| Formula | Symmetry | Case | Theory | Atomic volume [Å³ per atom] | experiment |
|---|---|---|---|---|---|
| quartz (SiO2) | P3_221 | -3% uniaxial strain parallel to [1-100] | GGA-PBEsol | 12.6 | unstrained SiO2 (P3221): volume = 12.57 Å³/atom (diffraction) |